Calculations on BiTeI in F-43m with HSE06 with spin-orbit coupling yield an offset of the lowest direct bandgap above the fundamental bandgap (HSE06 hybrid functional with spin–orbit interaction) of 0.28 eV and a spin–orbit lowering of the HSE06 gap Eg of 1.03 eV.
With r²SCAN, we obtain for CrSi2 in I4/mmm a crystal density of 5.16 g cm⁻³, an E_hull (compound itself excluded from the hull) of -120 meV/atom, a cohesive energy per atom of 4.53 eV atom⁻¹ and an electronic DOS g(EF) of 0.05 per eV per atom. When CrSi2 (hexagonal, P6222) is measured, the density is 5 g/cm³ (theoretical density).
With r²SCAN, we obtain for Nb3SnK2O9 in Pmm2 an elastic shear modulus of 85 GPa and a Young's modulus of 213 GPa.
With r²SCAN, we obtain for W2LaKO8 in I-4 a ΔHf of -2.76 eV atom⁻¹.
Calculations on InS9 in P-3 with HSE06 yield an atomic volume of 30.2 A^3/atom.
Calculations on NaCaMgSbTe in P3m1 with r²SCAN yield a ΔHf of -1.10 eV atom⁻¹.
Calculations on CdMg3Ba2As4 in C222 with HSE06+D3 yield a net spin moment of 0.00 Bohr magnetons per atom.
Calculations on PtTe in R-3m with r²SCAN, for the best-conducting or the mean polarisation (remark: above a zero of ε1 at 4.81 eV that is too damped to count) yield a lowest plasmon excitation energy (polarization-averaged or polarized along the best-conducting direction) of 15.11 eV.
With r²SCAN+rVV10, we obtain for the (105) surface of Zn2SrSb2 in I4/mmm a surface energy σ of 0.48 J m⁻².
Calculations on Ni4W in I4/m with r²SCAN yield an elastic shear modulus of 106 GPa and a Young's modulus of 279 GPa. Experimentally, Ni4W (alloy, Fm-3m) has a Young's modulus of 253 GPa (film, nanoindentation).
With HSE06, we obtain for CdMg2As2 in P3m1 a calculated energy gap of 1.00 eV.
With HSE06+D3, we obtain for W2PtZnS8 in P4_2/mcm a calculated minimum vertical gap between the valence and conduction bands of 1.90 eV, a calculated band gap including spin-orbit coupling of 1.74 eV, a crystal density of 5.09 g cm⁻³ and an E_hull (compound itself excluded from the hull) of 330 meV/atom.
With r²SCAN+U, we obtain for K5CuO4 in Cc an atomic volume of 21.4 A^3/atom.
Calculations on Sc2Ge5Te9 in P31m with r²SCAN+rVV10 yield a net spin moment of 0.00 Bohr magnetons per atom.
Calculations on K2Rh2Zn4As5 in I4/mmm with r²SCAN yield an elastic shear modulus of 24 GPa and a Young's modulus of 61 GPa.
With r²SCAN, we obtain for Fe3Sb in Pm-3n an atomic volume of 14.0 A^3/atom.